Simulation summary

| compound | space group | system | method | result | measured |
|---|---|---|---|---|---|
| YAgSeTe | R-3m | - | r2SCAN | mh* (harmonic average over directions) 0.775 m_0 | - |
| BaV₂As₂O₁₁ | R3̄m | - | HSE06 | E_form -1.9 eV/atom | - |
| Ga₃B₄P₇ | I4̄m2 | (100) biaxial strain, ε = -2% | HISS | V/N 14 Å³ per atom | - |
| Ca₂V₂O₇ | C2/m | - | r2SCAN | E_form -3.0 eV/atom | Ca2V2O7 (P-1): formation enthalpy = -3083 kJ/mol (298 K, Kubaschewski's thermochemical tables) |